According to MACE-MPA-0+D3(BJ) (machine-learned potential), MgSn3O4 [P4mm] (remark: doubtful: the cell is unstable against strain in DFT) has a VRH shear modulus G of 18.26 GPa, a Young's modulus (Voigt–Reuss–Hill average) of 48.64 GPa, an elastic stiffness constant C<sub>11</sub> of 102.6 GPa, an elastic stiffness constant C<sub>12</sub> of 85.12 GPa, an elastic stiffness constant C<sub>13</sub> of 26.34 GPa and an elastic stiffness constant C<sub>33</sub> of 41.27 GPa.
According to PBEsol, LaLuO3 [P3m1] has a calculated energy gap of 4.02 eV. Experiment gives LaLuO3 (perovskite, Pnma) an optical gap of 5.6 eV.
According to HSE06@PBE, CsY<sub>2</sub>CAs [P4mm, No. 99] has a calculated energy gap of 1.16 eV.
According to PBE, TaIrCo<sub>2</sub> [P4/mmm, No. 123] has a lattice constant a of 3.763 Å, a lattice constant c of 3.713 Å, a D<sub>calc</sub> of 15.51 g/cm3, an average nearest-neighbor distance ⟨d<sub>NN</sub>⟩ of 2.643 Å, a minimum first-shell distance around Ta of 2.643 Å and a longest center-to-vertex distance in the Ta coordination polyhedron of 2.661 Å.
At the GFN1-xTB (tight binding) level, 3R-molybdenum(IV) sulfide (remark: doubtful: it relaxed to a cell whose proportions differ from the given one's by over 8%) shows a cell volume per atom of 17.8 Å³ per atom. In the lab, it shows a volume of 17.61 Å³/atom (diffraction).
According to PW91, strontium zirconium oxide [R3m, No. 160] (remark: doubtful: it includes the strain energy of another functional's geometry) has an enthalpy of formation of -3.28 eV atom⁻¹. Experimentally, SrZrO3 (Pnma) has a formation enthalpy of -1767.3 kJ/mol (298 K).
According to r2SCAN, Mn<sub>2</sub>NiVO<sub>6</sub> [P2<sub>1</sub>/m, No. 11] has a highest spin moment of any atom of 4.360 μ_B.
At the PBE+U level, nickel(II) tellurite [Pnma, No. 62] shows a lattice constant a of 6.003 Å, a length of lattice vector b of 7.537 Å and a lattice constant c of 5.285 Å. As measured, NiTeO3 (Pnma) has a = 5.959, b = 7.503, c = 5.214 Å (neutron powder diffraction, on the paper's own axes).
According to PBE, a sheet of ZrPtS4 (+1.6% uniaxial strain along a shortest lattice vector, other dimensions held) has an EA of 5.26 eV.
At the PBEsol level, ordered AlP<sub>0.25</sub>As<sub>0.75</sub> [Cm, No. 8] (biaxially strained by -0.75% in the (001) plane) shows a lattice constant a of 14.64 Å, a length of lattice vector b of 3.942 Å, a lattice constant c of 6.893 Å, a D<sub>calc</sub> of 3.420 g/cm3, an average nearest-neighbor distance ⟨d<sub>NN</sub>⟩ of 2.410 Å and a minimum first-shell distance around As of 2.432 Å.
According to r2SCAN+rVV10, yttrium(III) nitride [P6<sub>3</sub>/mmc, No. 194] (initialized in the P63/mmc phase) has an incompressibility of 140 GPa.
According to PBEsol, ordered Ca<sub>0.5</sub>Sr<sub>0.5</sub>SnO<sub>3</sub> [Amm2, No. 38] has a D<sub>calc</sub> of 5.754 g/cm3, an average nearest-neighbor distance ⟨d<sub>NN</sub>⟩ of 2.120 Å, a lattice constant a of 8.078 Å, a length of lattice vector b of 5.705 Å, a lattice constant c of 5.776 Å and a minimum nearest-neighbour distance for Sn of 2.010 Å.
At the PBEsol level, CrFeB8 [P2/m] (+1.5% uniaxial strain along [100]) shows a cell volume per atom of 7.2 Å³ per atom.
According to PBEsol, CsCl-type MgAg has a lattice constant a of 3.283 Å, a D<sub>calc</sub> of 6.203 g/cm3 and an average nearest-neighbor distance ⟨d<sub>NN</sub>⟩ of 2.843 Å. As measured, it has a = 3.23 Å (diffraction) and a density of 6.033 g/cm³ (beta', single crystal, 300 K).
At the PBE+D3 level, β-quartz silicon(IV) oxide shows a cell volume per atom of 13.8 Å³ per atom. As measured, it has a volume of 13.23 Å³/atom (diffraction).
According to GFN1-xTB (tight binding), carborundum [P3m1, No. 156] has a cell volume per atom of 11.3 Å³ per atom. Experiment gives SiC (R3m) a volume of 10.36 Å³/atom (diffraction).
According to PBE, VMoSi4 [P2] has a cell volume per atom of 13.2 Å³ per atom.
At the revTPSS level, TaSbO5 [Pmmm] (remark: doubtful: it includes the strain energy of another functional's geometry) shows a relative energy E<sub>rel</sub> (reference: Pmma ordering) of 15.13 meV/atom.
At the LAK level, NdMn<sub>2</sub>Si<sub>2</sub> [I4/mmm, No. 139] shows an electronic DOS in a window of about ±0.2 eV centered on the Fermi energy of 0.605 states/eV per atom, a spin polarisation of the electronic states near the Fermi level of -34.70 % and a highest spin moment of any atom of 2.698 μ_B. When it is measured, the ordered moment is 2.83 μB (for Nd, 1.6 K, neutron diffraction).
According to HSE06@PBE, ordered InSe<sub>0.5</sub>S<sub>0.5</sub> [P-6m2, No. 187] has a calculated lowest direct band-gap energy E<sub>dir</sub> of 1.171 eV.
At the MACE-MPA-0 (machine-learned potential) level, ordered Ge<sub>1.5</sub>Sn<sub>1.5</sub>N<sub>4</sub> [Pm, No. 6] shows a cell volume per atom of 14.9 Å³ per atom.
At the r2SCAN level, cubic caesium lead bromide [Pm-3m, No. 221] (remark: without LO-TO splitting) shows an ω<sub>max</sub>(Γ) of 93 1/cm.
According to PET-OMAD-S (machine-learned potential), ordered Sc<sub>0.5</sub>Ga<sub>0.5</sub>N [P4/mmm, No. 123] has a VRH shear modulus G of 151.1 GPa, a Young's modulus (Voigt–Reuss–Hill average) of 368.4 GPa, an elastic stiffness constant C<sub>11</sub> of 462.0 GPa, an elastic stiffness constant C<sub>12</sub> of 57.29 GPa, an elastic stiffness constant C<sub>13</sub> of 140.9 GPa and an elastic stiffness constant C<sub>33</sub> of 363.8 GPa.
According to PBEsol, ordered Ta<sub>0.125</sub>Nb<sub>0.875</sub>N [Pmm2, No. 25] has an electronic DOS in a window of about ±0.4 eV centered on the Fermi energy of 0.204 states/eV per atom.
According to PW91, Li2CdSiTe4 [I-4] (+2.25% shear strain between [100] and [001]) (remark: doubtful) has a CBM effective mass of 0.60 m_e.
At the PBEsol level, Cu2IrGa [Fm-3m] (at 20 GPa) shows a lattice constant a of 5.745 Å, a D<sub>calc</sub> of 13.63 g/cm3, an average nearest-neighbor distance ⟨d<sub>NN</sub>⟩ of 2.488 Å, a minimum first-shell distance around Ir of 2.488 Å, a longest center-to-vertex distance in the Ir coordination polyhedron of 2.488 Å and a volumetric change of -7.791 %.
At the PBEsol level, K<sub>2</sub>InAs [P6<sub>3</sub>/mmc, No. 194] (remark: without LO-TO splitting) shows an ω<sub>max</sub>(Γ) of 139 1/cm.
According to r2SCAN, Ge<sub>2</sub>Sc<sub>2</sub>S<sub>2</sub>Te<sub>3</sub> [Cm, No. 8] (under 1.5 GPa) has a lattice constant a of 12.66 Å, a length of lattice vector b of 5.667 Å, a lattice constant c of 8.929 Å, a D<sub>calc</sub> of 4.943 g/cm3, an average nearest-neighbor distance ⟨d<sub>NN</sub>⟩ of 2.627 Å and a minimum first-shell distance around Sc of 2.531 Å.
At the PBEsol level, Mg2TiSiO6 [R3] (-1.2% uniaxial strain along [11-20]) (remark: doubtful) shows a CBM effective mass of 4.63 m_e.
At the PET-OMat-S (machine-learned potential) level, Hf<sub>3</sub>Ge [Pm-3n, No. 223] shows a longitudinal wave velocity of the polycrystalline aggregate of 3.630 km s⁻¹, a speed of sound (shear waves, polycrystal) of 1.875 km s⁻¹ and a Debye temperature from elastic constants of 229.9 K.
According to PBEsol, ordered Cd<sub>0.5</sub>Mg<sub>0.5</sub>Te [P3m1, No. 156] (biaxially strained by +0.8% in the (0001) plane) has a directionally averaged hole effective mass (harmonic mean) of 0.396 m_e, a strain energy of 0.801 meV/atom and a direction-averaged in-plane stress σ<sub>ip</sub> (positive for tension) of 0.526 GPa.
According to PBEsol, scheelite lanthanum orthoniobate (remark: doubtful) has a directionally averaged hole effective mass (harmonic mean) of 2.152 m_e.